Calculated properties

Task: estimate the MACE-MPA-0 (machine-learned potential) result for MgCd2Zn3S6 [P3m1].
Answer: volume 22.6 Å³/atom

Q: What does WC give for Zr3ScCd4 [I4mm] (on the lattice of Zr3ScAu4)?
A: The density of states within about 0.2 eV of the Fermi level is 0.606 states/eV per atom.

In experiments on unstrained CdS (P63mc), the band gap is 2.42 eV.
Task: estimate the r²SCAN result for wurtzite CdS [P63mc] (+1% uniaxial strain along [0001]).
Answer: calculated smallest direct gap 1.597 eV

Task: estimate the PET-OMat-S (machine-learned potential) result for trigonal SnCd$_5$Se$_5$Te [P3m1].
Answer: volume 25.2 Å³/atom

Task: estimate the GGA-PBEsol result for rhombohedral CaMnF$_6$ [R$\bar{3}$] (-1.5% strain applied along the [0001] axis).
Answer: volume 14.9 Å³/atom

Q: What does DSH give for rhombohedral Lu$_2$BiPO$_6$ [R3m]?
A: The calculated smallest direct gap is 5.276 eV.

Task: estimate the rVV10 result for triclinic Hf$_2$S$_4$Br$_3$Cl [P1].
Answer: volume 25.6 Å³/atom

Task: estimate the GGA-PBEsol result for monoclinic TaNb$_3$ [P2/m].
Answer: density of states within about 0.2 eV of the Fermi level 1.470 states/eV per atom, mean Fermi velocity 4.164 10⁵ m/s, shear modulus (Hill average) 44.72 GPa, Young's modulus (Hill average) 124.3 GPa, Drude plasma energy (mean over directions) 8.318 eV and resistivity times mean free path, ρλ (mean over directions) 4.376 10⁻¹⁶ Ω m²

Task: estimate the r²SCAN result for monoclinic Ba$_2$SrMgS$_4$ [P2/m].
Answer: density 3.863 g/cm³, mean distance to the nearest neighbour 2.933 Å, lattice constant a 7.385 Å, lattice constant b 4.278 Å, lattice constant c 7.425 Å and β of the conventional cell 109.3 °

Q: What does SevenNet-0 (machine-learned potential) give for ScGa3InN5 [Imm2]?
A: The formation energy is -0.36 eV/atom.

Q: What does GGA-PBEsol give for tetragonal Ti$_2$CuIn [P4/mmm] (remark: without LO-TO splitting)?
A: The highest zone-center phonon frequency is 293 cm-1.

Q: What does AM05 give for hexagonal Zr$_4$N$_2$TeSe [P$\bar{6}$m2]?
A: The volume is 16.3 Å³/atom.